hexagonal Au1 Pt1 [P-6m2] (uniaxially strained by +1% along [0001]) was studied in DFT (r2SCAN), where its lattice constant a equals 2.795 Å, its lattice constant c equals 4.877 Å, its density equals 19.73 g/cm³, its mean distance to the nearest neighbour equals 2.795 Å, its shortest distance from Au to its first shell of neighbours equals 2.795 Å and its longest distance from Au to its first shell of neighbours equals 2.924 Å.
Within DFT (r2SCAN), a 2D form of Sb2 Se1 Te2 (uniaxial ε = +1% along the shortest lattice translation) is found to have an ionization potential of 5.22 eV.
Within GW (G0W0@PBE), cubic Nb1 O6 Rb2 Ta1 [Fm-3m] is found to have a calculated smallest direct gap of 2.552 eV.
trigonal cobalt dichloride [P-3m1] was studied in DFT (LDA) (remark: without LO-TO splitting), where its highest zone-center phonon frequency equals 275 cm⁻¹.
Within SCAN, orthorhombic Al1 B3 N3 P1 [Pmm2] (remark: doubtful: it includes the strain energy of another functional's geometry) is found to have a formation energy of -0.68 eV per atom.
Within B3LYP, sphalerite zinc telluride is found to have a calculated band gap of 2.57 eV. As measured, it has a band gap of 2.26 eV (bulk).
trigonal Cd1 S4 Se2 Zn5 [P3m1] was studied in Stillinger-Weber (force field) (remark: without LO-TO splitting), where its highest zone-center phonon frequency equals 455 cm⁻¹.
Within DFT (r2SCAN), 24R-carborundum [R3m] is found to have a volume of 10.3 Å³ per atom. In the lab, it shows a volume of 10.37 Å³/atom (24-layer polytype, diffraction).